SnGe2Te2Se [P1] by PET-OMat-S (machine-learned potential) -> mean atomic volume 28.8 Å^3/atom
Ca2MgOsO6 [Fm-3m] by MACE-MPA-0 (machine-learned potential) -> mean atomic volume 12.1 Å^3/atom
α-platinum(IV) oxide [P6_3mc] by PET-OMat-S+D3(BJ) (machine-learned potential) -> mean atomic volume 12.0 Å^3/atom
silicon-XII, P = 2.5 GPa by LDA -> mean atomic volume 17.0 Å^3/atom [measured: Si (Fd-3m) at ambient pressure: volume = 20.02 Å³/atom (298 K, diffraction)]
TiSn3S4Se4 [P3m1] by PET-OMAD-S+D3(BJ) (machine-learned potential) -> mean atomic volume 21.6 Å^3/atom
SnPb4SeTe4 [R3m] by PBEsol -> mean atomic volume 31.9 Å^3/atom
HfTiS4 [P-3m1], -2% biaxial strain in the (0001) plane by LDA -> mean atomic volume 18.3 Å^3/atom
NbVO5 [Cm], -1.5% isotropic strain within the (001) plane by PBE -> mean atomic volume 13.3 Å^3/atom
SnO2 (stannic oxide) [P4_2/nmc] by PET-OMAD-S (machine-learned potential) -> mean atomic volume 11.4 Å^3/atom [measured: SnO2 (P42/mnm): volume = 11.92 Å³/atom (diffraction)]
InAlBi2 [R-3m] by MACE-MPA-0 (machine-learned potential) -> mean atomic volume 29.0 Å^3/atom
Fe7Ni [Im-3m], +1.6% isotropic strain within the (111) plane by CHGNet 0.3.0 (machine-learned potential) -> mean atomic volume 11.9 Å^3/atom
ZrS2 [P42/nmc] by LDA -> mean atomic volume 19.6 Å^3/atom
MgZnO2 [Cm], -1.2% uniaxial strain along [010] by r²SCAN -> mean atomic volume 11.8 Å^3/atom
Al3P2As [Imm2], +1.6% isotropic strain within the (001) plane by LDA -> mean atomic volume 21.2 Å^3/atom
Ru3Ni [Immm] by PET-OMat-S (machine-learned potential) -> mean atomic volume 13.3 Å^3/atom
Sn4C3Ge [P-43m] by LDA -> mean atomic volume 17.8 Å^3/atom
CrNbO4 (chromium niobate) [Cmmm], +1.5% uniaxial strain parallel to [010] by PBE -> mean atomic volume 11.1 Å^3/atom
HfSn3Se8 [Pm-3m], at 8 GPa by PBEsol -> mean atomic volume 22.4 Å^3/atom
TiSiO4 (titanium orthosilicate) [C2] by r²SCAN -> mean atomic volume 17.5 Å^3/atom
CoPtCu2 [Pmmm] by PBEsol -> mean atomic volume 12.2 Å^3/atom
WMnB8 [P2/m] by PBE -> mean atomic volume 8.0 Å^3/atom
HfZrBr4Cl4 [P2] by LDA -> mean atomic volume 25.7 Å^3/atom
Mg2Co3Ni3C2 [P-4m2], -3% isotropic strain within the (001) plane by MACE-MPA-0 (machine-learned potential) -> mean atomic volume 10.4 Å^3/atom
rock-salt zinc telluride by AM05 -> mean atomic volume 22.6 Å^3/atom [measured: ZnTe (F-43m): volume = 28.08 Å³/atom (diffraction)]